Simulation summary

With hybrid DFT (HSE06), we obtain for In2Cu3Ge [P6/mmm] (constrained to the Ni3In2Ge lattice) (remark: without LO-TO splitting) a highest Γ-point phonon frequency of 287 cm-1. With r2SCAN+D4, we obtain for SrO3 [Aea2] (at 15 GPa) (remark: without LO-TO splitting) a highest Γ-point phonon frequency of 963 cm-1. Calculations on GaNaTe2 [I4/mcm] with DFT (PBEsol) (remark: without LO-TO splitting) yield a highest Γ-point phonon frequency of 226 cm-1. With PET-MAD-S 1.6 (machine-learned potential), we obtain for Nb5Hf [C2/m] (constrained to the TiNb5 lattice) (remark: without LO-TO splitting) a highest Γ-point phonon frequency of 193 cm-1. When unstrained MgAl2O4 (cubic spinel, Fd-3m) is measured, the highest zone-centre phonon is 782 cm⁻¹ (single crystal, Raman spectroscopy). With DFT (PBEsol), we obtain for magnesium aluminum oxide spinel (under biaxial strain of -0.8% in the (111) plane) (remark: without LO-TO splitting) a highest Γ-point phonon frequency of 757 cm-1. Calculations on In2AlP2As [Cm] (at 1 GPa) with hybrid DFT (HSE06) (remark: without LO-TO splitting) yield a highest Γ-point phonon frequency of 417 cm-1. With DFT (r2SCAN), we obtain for pyroxene-type GaBiO3 (under biaxial strain of +0.75% in the (010) plane) (remark: without LO-TO splitting) a highest Γ-point phonon frequency of 735 cm-1. Calculations on Mg3Mn2HgS6 [P3m1] with DFT (PBEsol) (remark: not the ground state; without LO-TO splitting) yield a highest Γ-point phonon frequency of 386 cm-1.